With PBEsol, we obtain for NaYBi₆ (space group P4/mmm) an average volume per atom of 29.1 Å³ per atom.
Calculations on h-boron nitride (space group P6₃/mmc) ((0001) plane strained biaxially by -1.5%) with LDA yield an average volume per atom of 8.5 Å³ per atom. In experiments on unstrained BN (P63/mmc), the volume is 9.04 Å³/atom (diffraction).
Calculations on SnMoS₂Se₂ (space group P3m1) (under biaxial strain of +1.6% in the (0001) plane, other dimensions fixed) with PBE+D3(BJ) yield a mean nearest-neighbour (NN) spacing of 2.567 angstrom, a shortest S nearest-neighbour distance of 2.478 angstrom and a maximum first-shell bond length around sulfur of 2.585 angstrom.
Calculations on tetragonal lead titanate (-0.8% uniaxial strain parallel to [001]) with PBE0 yield a calculated bandgap energy of 3.92 eV.
Calculations on La₂Ni₂Ga₃Al (space group Amm2) ((010) plane strained biaxially by -3%) with PBE yield an average volume per atom of 19.5 Å³ per atom.
Calculations on ordered Ge₀.₅Sn₂.₅N₄ (space group F-43m) with PBE (remark: doubtful) yield a harmonic mean of the directional hole effective masses of 0.768 m_0.
With vdW-DF-C09, we obtain for NiRu₃Si₈ (space group Pm-3m) a lowest optical phonon frequency at Γ (imaginary shown as negative) of -85.70 1/cm.
Calculations on InGaAl₂N₄ (space group Cm) with PET-OMAD-S+D3(BJ) (machine-learned potential) yield an average volume per atom of 11.7 Å³ per atom.